First-principles data

We ran DFT (r2SCAN) on MnPt12Sn3 (space group P4/mmm) and found that its computed band gap is 0.00 eV. We ran DFT (r2SCAN) on La2GaN3 (space group C2/c) and found that its formation energy is -1.26 eV/atom. When Sc3TaC3 (space group I4132) is calculated with r2SCAN+rVV10, the largest atomic moment is 0.03 μB, the magnetisation is 0.05 T and the size of the spin polarisation at Fermi level is 16 %. When SrRuH8 (space group I4mm) is calculated with hybrid DFT (HSE06), the computed band gap is 4.78 eV. When BaTiGe3O9 (space group P-6c2) is calculated with DFT (r2SCAN), the magnetic moment is 0.00 μB/atom. We ran DFT (r2SCAN) on K2TlIn3O6 (space group C2/m) and found that its density is 6.73 g/cm³, its energy above competing phases is 28 meV/atom and its cohesive energy is 3.99 eV/atom. We ran r2SCAN+U on MoO2 (space group I4/m) and found that its volume is 14.7 Å³/atom. In the lab, MoO2 (P21/c) shows a volume of 10.96 Å³/atom (diffraction). When Y3InN (space group Pm-3m) is calculated with DFT (r2SCAN), the volume is 22.2 Å³/atom.